Simulation summary

In4Se3S (R3m), +0.5% uniaxial strain along [11-20]; MACE-MPA-0+D3(BJ) (machine-learned potential) (remark: without LO-TO splitting); highest-frequency Γ mode without LO–TO splitting 265 cm^-1
PdIn (Pm-3m), +2% biaxial strain in the (111) plane, other dimensions held; LDA (remark: without LO-TO splitting); highest-frequency Γ mode without LO–TO splitting 146 cm^-1
GaZn2CaSi (I4mm); r²SCAN (remark: without LO-TO splitting); highest-frequency Γ mode without LO–TO splitting 353 cm^-1
InAsS (P21/m), +2.4% uniaxial strain along [100]; BEEF-vdW (remark: without LO-TO splitting); highest-frequency Γ mode without LO–TO splitting 277 cm^-1
HfPt2Ga (P63/mmc), +1.5% biaxial strain in the (11-20) plane; PBEsol (remark: without LO-TO splitting); highest-frequency Γ mode without LO–TO splitting 230 cm^-1
MgYLa2 (Pmmm); PBEsol (remark: without LO-TO splitting); highest-frequency Γ mode without LO–TO splitting 194 cm^-1
BaGeF (R-3m); SevenNet-l3i5 (machine-learned potential) (remark: without LO-TO splitting); highest-frequency Γ mode without LO–TO splitting 211 cm^-1
Ti2Zn (P-62m); optPBE-vdW (remark: without LO-TO splitting); highest-frequency Γ mode without LO–TO splitting 305 cm^-1
Ru2WNbTa2 (Cmmm), under 5 GPa pressure; r²SCAN (remark: without LO-TO splitting); highest-frequency Γ mode without LO–TO splitting 248 cm^-1
VMo2HfC4 (P4/mmm); PET-MAD-S 1.6 (machine-learned potential) (remark: without LO-TO splitting); highest-frequency Γ mode without LO–TO splitting 709 cm^-1
Cu2SrSiSe4 (I-42m), in the CaCu2SiSe4 lattice; r²SCAN (remark: without LO-TO splitting); highest-frequency Γ mode without LO–TO splitting 433 cm^-1
YRu2GeAs (I4mm); HSE03 (remark: without LO-TO splitting); highest-frequency Γ mode without LO–TO splitting 299 cm^-1
Ge7STe6 (R-3m); PBEsol (remark: without LO-TO splitting); highest-frequency Γ mode without LO–TO splitting 204 cm^-1
Na6OTe2 (P-3m1); r2SCAN+D4 (remark: without LO-TO splitting); highest-frequency Γ mode without LO–TO splitting 379 cm^-1
CuMoCo (P4/nmm), in the TiMoCu lattice; PBEsol (remark: without LO-TO splitting); highest-frequency Γ mode without LO–TO splitting 228 cm^-1
A15 IrMo3, +2% strain along [111], no Poisson relaxation; PET-OMat-S (machine-learned potential) (remark: without LO-TO splitting); highest-frequency Γ mode without LO–TO splitting 249 cm^-1
In5PSb4 (R3m), (0001) biaxial strain, ε = -3%; r²SCAN (remark: without LO-TO splitting); highest-frequency Γ mode without LO–TO splitting 304 cm^-1
ScLiFr2Br2Cl4 (I4/mmm); PBEsol (remark: without LO-TO splitting); highest-frequency Γ mode without LO–TO splitting 293 cm^-1
potassium sulfhydrate (KHS) (P2_1/m), +2.4% biaxial strain in (001), no Poisson relaxation; r²SCAN (remark: without LO-TO splitting); highest-frequency Γ mode without LO–TO splitting 2651 cm^-1
ZnHg2CdS4 (P3m1); PET-OMAD-S (machine-learned potential) (remark: without LO-TO splitting); highest-frequency Γ mode without LO–TO splitting 316 cm^-1
AuTaHf (P4/nmm); PBEsol (remark: without LO-TO splitting); highest-frequency Γ mode without LO–TO splitting 175 cm^-1
AlCd2AgTe4 (I-42m), (001) biaxial strain, ε = +1.5%; HSE06 (remark: without LO-TO splitting); highest-frequency Γ mode without LO–TO splitting 302 cm^-1
CoHf2N (Cmcm); PET-MAD-S 1.6 (machine-learned potential) (remark: without LO-TO splitting); highest-frequency Γ mode without LO–TO splitting 514 cm^-1
SnAu2Ba2 (Immm), +3% biaxial strain in (100), no Poisson relaxation; r²SCAN (remark: without LO-TO splitting); highest-frequency Γ mode without LO–TO splitting 90 cm^-1
InAlSi2S6 (Cm); HSE06+D3(BJ) (remark: without LO-TO splitting); highest-frequency Γ mode without LO–TO splitting 604 cm^-1
Ag2GeSSe2 (Cmc2_1); PBEsol (remark: without LO-TO splitting); highest-frequency Γ mode without LO–TO splitting 324 cm^-1
zinc-blende GaAs (F-43m); r²SCAN (remark: without LO-TO splitting); highest-frequency Γ mode without LO–TO splitting 265 cm^-1 [measured: highest zone-centre phonon = 269.1 cm⁻¹ (polycrystal, 295 K, micro-Raman)]
InPdPtSc (F-43m); PBEsol (remark: without LO-TO splitting); highest-frequency Γ mode without LO–TO splitting 219 cm^-1
zincblende beryllium telluride, +0.5% uniaxial strain parallel to [001]; PBEsol (remark: without LO-TO splitting); highest-frequency Γ mode without LO–TO splitting 470 cm^-1 [measured: BeTe (F-43m): highest zone-centre phonon = 461 cm⁻¹ (film, Raman scattering)]
RbBrCl2 (P6_3/mmc); r²SCAN (remark: without LO-TO splitting); highest-frequency Γ mode without LO–TO splitting 298 cm^-1
Ag4NaBr5 (I4/mmm), (001) biaxial strain, ε = +0.8%; MACE-MPA-0 (machine-learned potential) (remark: without LO-TO splitting); highest-frequency Γ mode without LO–TO splitting 143 cm^-1
Sn2V2Y (I4/mmm); SevenNet-0 (machine-learned potential) (remark: without LO-TO splitting); highest-frequency Γ mode without LO–TO splitting 219 cm^-1